DFT results

WZ indium arsenide, (10-10) surface, 7.4 Å thick film by r²SCAN → mean NN distance 2.599 angstrom, slab thickness between the outermost nuclei 5.610 angstrom, minimum distance between any two atoms 2.561 angstrom
orthorhombic lanthanum tantalate, neutral missing La atom, periodic cell with 24 atoms by LDA → total spin moment m_s of the cell 1 μ_B, maximum atom-resolved spin moment 0.356 μ_B
RhPd2, (0001) film, about 14 Å thick ({111} on the underlying cubic axes), with Pt for the outermost Pd by GGA-PBEsol → calculated electronic band gap 0.00 eV
rhombohedral V6Bi3Sb in R3m by LDA → density of states N(E) averaged over approximately E_F ± 0.4 eV 0.953 states/eV per atom, alloy formation enthalpy from the R-3m parent compounds V3Sb2 and V3Bi2 13.82 meV atom⁻¹
Sr2N in R-3m, (11-20) surface, 7.6 Å film by GGA-PBEsol (remark: doubtful: the gap is so narrow that the bands may be crossed or inverted) → calculated direct band gap 0.134 eV
L12 MnNi3 in Pm-3m, (111) surface, 4.1 Å thick film by GGA-PBEsol → net magnetic moment μ 1.38 μ_B/atom
trigonal ordered Si0.125Ge0.875 in P3m1, neutral missing Ge atom (site 4 of 7), Ge-rich limit, 32-atom supercell by GGA-PBEsol (remark: doubtful) → formation enthalpy 2.13 eV
orthorhombic NbVN2 in Pmm2 by LDA (remark: doubtful: it includes the strain energy of another functional's geometry) → heat of formation -1.50 eV/atom
tetragonal Hf3Si2 in P4/mbm by GGA-PBEsol → V/N 17.7 A^3/atom
rhombohedral gallium(II) sulfide in R-3m, atomically thin sheet, layer count 2 by HSE → calculated electronic band gap 2.91 eV [expt.: GaS (3-layer polytype, R-3m): band gap 2.55 eV (film, room-temperature photoluminescence)]
orthorhombic In2AlAs2Sb in Imm2 by SevenNet-l3i5 (machine-learned potential) → V/N 29.8 A^3/atom
cadmium selenide, (10-10) thin film, t ≈ 15 Å, outermost Se atoms replaced with Te by GGA-PBE → EA 4.42 eV
rock-salt ZnO in Fm-3m, (001) surface, 8.5 Å film by PBE0@PBE → EA 3.64 eV [expt.: ZnO (P63mc): electron affinity 4.2 eV (approximate value)]
tetragonal LaLiOS in P4/nmm, Hf on the La site, 25% Hf substitution by PBE0 → calculated widest gap in the density of states around E_F 2.860 eV, calculated electronic gap between occupied and empty levels 0.000 eV
cubic gold in Fm-3m by LDA → density of states N(E) averaged over approximately E_F ± 0.2 eV 0.289 states/eV per atom, mean carrier speed at the Fermi energy 13.21 10⁵ m/s
hexagonal close-packed aluminum, (10-10) surface, 7.4 Å thick film by PW91 (remark: doubtful: it includes the strain energy of another functional's geometry) → specific surface energy 0.73 J m-2 [expt.: Al (Fm-3m): mean surface energy 0.98 J/m²]
MoSi2-type HfPd2, Y on the Hf site, 20% Y-doped, under +2.4% (001) epitaxial strain by r²SCAN → density of states N(E) averaged over approximately E_F ± 0.4 eV 0.560 states/eV per atom
trigonal PtSeTe in P-3m1, (10-10) surface, 13.6 Å thick film by GGA-PBEsol → E_vac − E_F 5.05 eV
IrPd2 in Cmmm, (010) surface, 5.8 Å film by PET-OMat-S (machine-learned potential) → specific surface energy 2.26 J m-2
trigonal Hg2ZnS2Se in P3m1 by HSE06+D4 → calculated direct band gap 0.430 eV
Cd5Zn5S2Te8 in P1, neutral Zn interstitial, 40-atom cell by PBE0@PBE → calculated widest gap in the density of states around E_F 2.003 eV, calculated electronic gap between occupied and empty levels 2.003 eV
K3BaSe2Cl in P4/mmm, S substituting for Cl, 1 in 4 by r²SCAN → ΔE_sub 2.38 eV
monoclinic ordered Hf0.5Zr0.5S2 in C2/m, atomically thin sheet, layer count 2 by LDA → EA 5.63 eV
W3Ge2Si4 in Fmm2, neutral Ge-on-W antisite (next to 2 Ge and 8 Si), 27-atom cell by GGA-PBE → average outward relaxation of the first-neighbor shell around the defect 0.062 angstrom, maximum atomic displacement in the host lattice 0.085 angstrom